Q: What does r2SCAN-L give for TiHfNiAu in P4mm (on the lattice of TiTaNiAu)?
A: The near-Fermi-level density of states (DOS, window half-width ≈ 0.2 eV) is 0.609 states/eV per atom and the mean Fermi speed is 3.474 10⁵ m/s.

Task: estimate the PBEsol result for SrMg2SnSi in I4mm (remark: doubtful).
Answer: near-Fermi-level density of states (DOS, window half-width ≈ 0.2 eV) 0.371 states/eV per atom

Task: estimate the optB86b-vdW result for Zr2ZnSi in P4/mmm.
Answer: near-Fermi-level density of states (DOS, window half-width ≈ 0.2 eV) 0.800 states/eV per atom and mean Fermi speed 3.989 10⁵ m/s

Task: estimate the HSE06 result for Hf3AgCu2 in P4/mmm.
Answer: near-Fermi-level density of states (DOS, window half-width ≈ 0.2 eV) 0.892 states/eV per atom

Q: What does r2SCAN give for TiGaSi in Cmcm (at 12 GPa)?
A: The near-Fermi-level density of states (DOS, window half-width ≈ 0.2 eV) is 0.440 states/eV per atom.

Task: estimate the WC result for NbPdSi in I4mm.
Answer: near-Fermi-level density of states (DOS, window half-width ≈ 0.2 eV) 0.581 states/eV per atom and mean Fermi speed 3.543 10⁵ m/s

Task: estimate the HSE06 result for BaSbAs in Cmmm (at 4.5 GPa) (remark: doubtful).
Answer: near-Fermi-level density of states (DOS, window half-width ≈ 0.2 eV) 0.314 states/eV per atom

Q: What does PBEsol give for Nb2Mo4IrPt in Pmmm?
A: The near-Fermi-level density of states (DOS, window half-width ≈ 0.2 eV) is 1.146 states/eV per atom, the Voigt–Reuss–Hill shear modulus is 98.64 GPa, the polycrystalline Young's modulus (Hill) is 264.0 GPa, the Poisson's ratio (Voigt–Reuss–Hill average) is 0.338, the aggregate compressional wave velocity V_P is 5.643 km s⁻¹ and the polycrystalline shear wave velocity is 2.789 km s⁻¹.

Task: estimate the r2SCAN+rVV10 result for Ti2SSeTe2 in P3m1.
Answer: near-Fermi-level density of states (DOS, window half-width ≈ 0.2 eV) 0.393 states/eV per atom

Q: What does PBEsol+SOC give for SrMn2As2 in P-3m1 (on the lattice of SrMn2P2)?
A: The near-Fermi-level density of states (DOS, window half-width ≈ 0.2 eV) is 0.664 states/eV per atom, the largest on-site spin moment is 1.933 Bohr magnetons and the maximum absolute local orbital moment is 0.013 Bohr magnetons.
Experiment gives unstrained SrMn2As2 (trigonal CaAl2Si2-type, P-3m1) an ordered moment of 3.6 μB (for Mn, neutron diffraction).

Task: estimate the WC result for L12 VPd3 (+0.75% uniaxial strain along [111]) (remark: not the ground state).
Answer: near-Fermi-level density of states (DOS, window half-width ≈ 0.2 eV) 1.207 states/eV per atom, mean Fermi speed 2.175 10⁵ m/s, electron spin polarization in an energy window around E_F 88.01 % and largest on-site spin moment 1.312 Bohr magnetons

Task: estimate the r2SCAN result for Cu2HgPbS4 in I-42m (+1% biaxial strain in the (001) plane).
Answer: near-Fermi-level density of states (DOS, window half-width ≈ 0.2 eV) 0.245 states/eV per atom, strain energy 0.781 meV per atom and mean in-plane stress σ_∥ (positive = tensile) 0.563 GPa

Task: estimate the HSE06 result for SrNb2Au2 in I4/mmm.
Answer: near-Fermi-level density of states (DOS, window half-width ≈ 0.2 eV) 0.821 states/eV per atom

Q: What does TM give for IrAl3 in Pm-3n?
A: The near-Fermi-level density of states (DOS, window half-width ≈ 0.2 eV) is 0.179 states/eV per atom.

Q: What does HSE06 give for In3B2P4Sb in R3m?
A: The near-Fermi-level density of states (DOS, window half-width ≈ 0.2 eV) is 0.191 states/eV per atom.

Task: estimate the WC result for Au2GeSb in R3m.
Answer: near-Fermi-level density of states (DOS, window half-width ≈ 0.2 eV) 0.447 states/eV per atom and mean Fermi speed 8.789 10⁵ m/s

Task: estimate the LDA result for Sn6SiC in P3m1.
Answer: near-Fermi-level density of states (DOS, window half-width ≈ 0.2 eV) 0.283 states/eV per atom

Task: estimate the OFR2 result for GeSc2STe3 in R3m (+1% biaxial strain in the (0001) plane).
Answer: near-Fermi-level density of states (DOS, window half-width ≈ 0.2 eV) 0.263 states/eV per atom

Task: estimate the LDA result for LaCuGa2Al in I-4m2 (on the lattice of LaAgGa2Al).
Answer: near-Fermi-level density of states (DOS, window half-width ≈ 0.2 eV) 0.265 states/eV per atom

Q: What does vdW-DF-cx give for TiV2MoN4 in P3m1?
A: The near-Fermi-level density of states (DOS, window half-width ≈ 0.2 eV) is 0.502 states/eV per atom.

Q: What does PBEsol give for Nb6VPt in Pm-3?
A: The near-Fermi-level density of states (DOS, window half-width ≈ 0.2 eV) is 1.334 states/eV per atom, the Voigt–Reuss–Hill shear modulus is 79.13 GPa, the polycrystalline Young's modulus (Hill) is 210.4 GPa, the elastic stiffness c11 is 346.1 GPa, the elastic stiffness c12 is 135.8 GPa and the elastic stiffness c44 is 65.33 GPa.

Q: What does r2SCAN give for Ni2Si3 in P63/mmc?
A: The near-Fermi-level density of states (DOS, window half-width ≈ 0.2 eV) is 0.265 states/eV per atom.

Q: What does PBEsol give for MgScHf in P3m1?
A: The near-Fermi-level density of states (DOS, window half-width ≈ 0.2 eV) is 0.996 states/eV per atom, the mean Fermi speed is 1.942 10⁵ m/s, the Voigt–Reuss–Hill shear modulus is 35.91 GPa, the polycrystalline Young's modulus (Hill) is 90.65 GPa, the elastic stiffness c11 is 122.0 GPa and the elastic stiffness c12 is 49.08 GPa.

Task: estimate the r2SCAN result for La2Cu2GeSn in P3m1 (on the lattice of Y2Cu2GeSn).
Answer: near-Fermi-level density of states (DOS, window half-width ≈ 0.2 eV) 0.156 states/eV per atom

Q: What does r2SCAN+SOC give for Pd2AuSn in Fm-3m?
A: The near-Fermi-level density of states (DOS, window half-width ≈ 0.2 eV) is 0.375 states/eV per atom.

Q: What does HISS give for ScPt3Al2 in P4/mmm (on the lattice of ScIr3Al2)?
A: The near-Fermi-level density of states (DOS, window half-width ≈ 0.2 eV) is 0.329 states/eV per atom.

Q: What does PBEsol give for SrAg2Ga in R-3m (+1.6% uniaxial strain along [1-100])?
A: The near-Fermi-level density of states (DOS, window half-width ≈ 0.2 eV) is 0.494 states/eV per atom, the mean Fermi speed is 6.806 10⁵ m/s, the strain energy is 1.601 meV per atom and the uniaxial normal stress (compression negative) is 1.334 GPa.

Task: estimate the LDA result for Ti3S3Se2Te in P3m1.
Answer: near-Fermi-level density of states (DOS, window half-width ≈ 0.2 eV) 0.374 states/eV per atom

Q: What does HISS give for Mo6RuCo in Pm-3 (on the lattice of V6RuCo) (remark: doubtful)?
A: The near-Fermi-level density of states (DOS, window half-width ≈ 0.2 eV) is 0.669 states/eV per atom.

Task: estimate the PBEsol result for SnGe4Pb in P3m1.
Answer: near-Fermi-level density of states (DOS, window half-width ≈ 0.2 eV) 0.132 states/eV per atom, Voigt–Reuss–Hill shear modulus 27.74 GPa, polycrystalline Young's modulus (Hill) 70.50 GPa, elastic stiffness c11 91.02 GPa, elastic stiffness c12 32.35 GPa and elastic stiffness c13 29.17 GPa

Task: estimate the LDA result for PdRh2Zn in I-4m2.
Answer: near-Fermi-level density of states (DOS, window half-width ≈ 0.2 eV) 1.008 states/eV per atom and mean Fermi speed 2.355 10⁵ m/s

Q: What does SG4 give for LaTiC in Pmmn (on the lattice of LaScC)?
A: The near-Fermi-level density of states (DOS, window half-width ≈ 0.2 eV) is 1.060 states/eV per atom.